First-principles data

Formula & Space group & Case & Method & Remark & Result & lab value \\
\hline
ordered In₀.₅Ga₀.₅P₀.₅Sb₀.₅ & No. 156 & same cell size and shape as InGaAsSb & DFT-LDA & - & lowest zone-center optical phonon frequency (negative if imaginary) 43.50 cm-1 & - \\
K2TaNbO6 & P4/mmm & - & r2SCAN meta-GGA & - & V/N 12.9 A^3/atom & - \\
CeNi₄Pb & No. 65 & - & GGA-PBE & doubtful & density of electronic states g(E) within roughly 0.2 eV on either side of the Fermi level 1.570 states/eV per atom & - \\
BaPbSn₂O₆ & No. 123 & [110] axis strained by +1.6%, remaining dimensions unchanged & vdW-DF-cx & - & calculated min. direct gap 1.592 eV & - \\
Hf3ZrS8 & Amm2 & - & GGA-PBEsol & - & crystal density 6.165 g cm⁻³; nearest-neighbor distance averaged over all atoms 2.518 Å; length of lattice vector a 4.346 Å; b-axis lattice constant 8.676 Å; c lattice constant 12.62 Å; ⟨d⟩ from the S site to its 2 NNs 2.520 Å & - \\
LuFe₂SiC & No. 63 & - & GGA-PBE & - & largest local magnetic moment (spin contribution) 0.000 Bohr magnetons & - \\
Cs2BiVO4 & C2 & - & GGA-PBE & - & enthalpy of formation -1.56 eV atom⁻¹ & - \\
Al₃PAs₂ & No. 156 & biaxially strained by +2.4% in the (0001) plane, cell otherwise fixed & HSE06 hybrid DFT & - & calculated band-gap energy 2.20 eV & - \\
ordered Al₀.₇₅Ga₀.₂₅P & No. 215 & - & GW (G₀W₀@PBE) & - & calculated min. direct gap 2.285 eV & - \\
ordered Cd₀.₅Zn₀.₅Se & No. 160 & - & DFT-LDA & - & calculated band-gap energy 0.60 eV & Cd0.5Zn0.5Se (alloy, F-43m): band gap 2.1 eV (experimental value quoted from Adachi's 2009 compilation) \\
PbSi₆C₅Ge₂ & No. 160 & - & GGA-PBE & doubtful: it includes the strain energy of another functional's geometry & enthalpy of formation 0.39 eV atom⁻¹ & - \\
InAl5 & C2/m & +1.5% uniaxial strain along [001] & GGA-PBE & - & density of electronic states g(E) within roughly 0.2 eV on either side of the Fermi level 0.430 states/eV per atom; energy relative to the unstrained structure 0.598 meV/atom; longitudinal stress in uniaxial tension (+) or compression (−) 0.785 GPa & - \\
MnBO₃ & No. 148 & - & BLYP & doubtful: it includes the strain energy of another functional's geometry & enthalpy of formation -2.13 eV atom⁻¹ & - \\
GeSi₁₁ & No. 25 & +1% strain applied along the [010] axis & GGA-PBEsol & - & V/N 20.5 A^3/atom & - \\
wurtzite InN & - & - & PET-OMat-S (machine-learned potential) & - & V/N 16.1 A^3/atom & volume 15.39 Å³/atom (diffraction) \\
B₂NP & No. 156 & - & GGA-PBE & - & enthalpy of formation -0.23 eV atom⁻¹ & - \\
NbWTe₄ & - & free-standing 2D crystal & GGA-PBE & - & density of electronic states g(E) within roughly 0.2 eV on either side of the Fermi level 0.662 states/eV per atom & - \\
TaNbSb2 & Pc & - & SevenNet-0+D3(BJ) (machine-learned potential) & without LO-TO splitting & maximum zone-center phonon frequency (no LO-TO splitting) 236 cm-1 & - \\
ordered Ta₀.₅Nb₀.₅Co₃ & No. 123 & - & SevenNet-0 (machine-learned potential) & - & lowest zone-center optical phonon frequency (negative if imaginary) 98.26 cm-1 & - \\
ScGaO₃ & No. 62 & - & GGA-PBEsol & - & relative energy E_rel (reference: C2/m structure) -29.34 meV/atom & - \\
Na3MnCPO7 & P21/m & +1.6% uniaxial strain along [010] & MACE-MPA-0 (machine-learned potential) & - & V/N 12.7 A^3/atom & unstrained Na3MnCPO7 (P21/m): volume 12.01 Å³/atom (300 K, diffraction) \\
CaEuZn₃Ge₆ & No. 63 & - & PBE+U & - & calculated gap between occupied and unoccupied bands at the sampled k-points (may overestimate the band gap, reported as 0 below 0.1 eV) 0.00 eV & - \\
Co₃Fe & No. 164 & - & EAM (force field) & - & G_Hill 51.75 GPa; E_Hill 140.6 GPa; elastic stiffness c11 238.5 GPa; elastic stiffness c12 156.5 GPa; elastic stiffness c13 97.68 GPa; elastic stiffness c33 306.7 GPa & - \\
zinc-blende InP & No. 216 & -3% strain applied along the [110] axis & PET-OMat-S (machine-learned potential) & without LO-TO splitting & maximum zone-center phonon frequency (no LO-TO splitting) 292 cm-1 & unstrained InP (zinc blende, F-43m): highest zone-centre phonon 302 cm⁻¹ (confocal micro-Raman) \\
CdSiCS & P3m1 & - & SevenNet-0 (machine-learned potential) & - & bulk modulus K 123 GPa & - \\
YSc2Al2N5 & Immm & - & SevenNet-0 (machine-learned potential) & - & V/N 11.2 A^3/atom & - \\
W₃CrFe₈ & No. 156 & - & SevenNet-0 (machine-learned potential) & - & enthalpy of formation -0.11 eV atom⁻¹ & - \\
ordered Na₀.₅Li₀.₅NiO₂ & No. 12 & (001) in-plane biaxial strain of -1% & GGA-PBE & - & V/N 9.4 A^3/atom & - \\
β-Si3N4 & P63/m & -1.5% biaxial strain in the (0001) plane & GFN1-xTB (tight binding) & - & orientationally averaged effective hole mass (harmonic average) 1.635 m₀; energy relative to the unstrained structure 6.605 meV/atom; average in-plane stress (tensile positive) -6.306 GPa & - \\
SbB2N3 & C2/m & - & rev-vdW-DF2 & - & conduction-band effective mass 0.59 m₀ & - \\
Ge₄Si₃ & No. 160 & (0001) in-plane biaxial strain of -1.2% & GGA-PBEsol & - & calculated band-gap energy 0.24 eV & - \\
ordered In₀.₅Al₀.₅P₀.₅Sb₀.₃₇₅As₀.₁₂₅ & No. 160 & (0001) in-plane biaxial strain of -0.5% & PET-MAD-S 1.6 (machine-learned potential) & - & lowest zone-center optical phonon frequency (negative if imaginary) 40.81 cm-1 & - \\